Calculated properties

PBEsol run on half-Heusler TiNiGe(110) surface, 9.9 Å thick film finished: surface energy σ = 2.44 J/m²
r2SCAN+SOC run on ZrTiTe3 (P-1, No. 2) finished: DOS within ~0.4 eV of E_F = 0.634 states/eV per atom
OFR2 run on Cu3Si(111) surface (Pm-3m, No. 221), 10.4 Å thick film finished: workfunction = 4.79 eV
PBEsol run on Ge3Si (Pmm2), As substituting for Ge (next to 4 Ge), 1 in 24 finished: calculated E_gap (HOMO-LUMO) = 0.000 eV
r2SCAN run on BaSrPt8B2 (P6/mmm, No. 191), neutral native Ba interstitial, vs. pure elements, 36 atoms/cell (remark: doubtful: a label or description may not fit the structure that was computed) finished: E_f = 4.19 eV
r2SCAN run on Ti6In6P2N (C2/m, No. 12) finished: DOS within ~0.4 eV of E_F = 0.573 states/eV per atom, mixing enthalpy with respect to R-3m Ti2In2N and R-3m Ti2In2P = 7.969 meV/atom
MACE-MPA-0 (machine-learned potential) run on MgCd2S2Se (Imm2), (100) surface, 4.1 Å film finished: surface energy σ = 0.29 J/m²
SOGGA run on chalcopyrite AgGaSe2 (I-42d, No. 122) finished: C44 = 20.83 GPa, Voigt-Reuss-Hill Poisson ratio ν_VRH = 0.372, longitudinal wave speed c_L in a polycrystal = 3.852 km/s, transverse sound velocity v_t of the polycrystalline aggregate = 1.738 km/s, elastic-constant Debye temperature T_D = 202.4 K; vs measured: C44 = 21.2 GPa (inelastic neutron scattering), Debye temperature = 156 K (chalcopyrite)
r2SCAN run on VW (Pm-3m), neutral B interstitial, 32-atom cell finished: DOS within ~0.4 eV of E_F = 0.785 states/eV per atom
PBEsol run on CuAsSe2(100) surface (Pna21, No. 33), 7.6 Å thick film finished: ionisation energy = 4.88 eV
PBEsol run on TiNb2WAl12 (Cmm2, No. 35), neutral Al vacancy defect (next to 8 Al, 3 Nb and 1 W), vs. pure elements, 48 atoms/cell finished: E_f = 1.86 eV
HISS run on Be2Zn3SSe4 (Cm), (010) surface, 5.7 Å film finished: conduction band minimum below the vacuum level = 3.43 eV
MACE-MPA-0 (machine-learned potential) run on MnFe5Co2 (Cmm2) finished: shear modulus (VRH average) = 68.21 GPa, E_VRH = 180.3 GPa, Voigt-Reuss-Hill Poisson ratio ν_VRH = 0.322, longitudinal wave speed c_L in a polycrystal = 5.650 km/s, transverse sound velocity v_t of the polycrystalline aggregate = 2.898 km/s, elastic-constant Debye temperature T_D = 427.5 K
WC run on La2AgCu(110) surface (P4/mmm, No. 123), 10.5 Å thick film (remark: doubtful) finished: DOS within ~0.2 eV of E_F = 1.138 states/eV per atom
BEEF-vdW run on SnSi3C2Ge2 (Fmm2, No. 42) (remark: doubtful: it includes the strain energy of another functional's geometry) finished: ΔE_f = 0.37 eV/atom
r2SCAN run on Ni2CuGe4 (R-3m), (0001) surface, 16.2 Å film finished: workfunction = 4.48 eV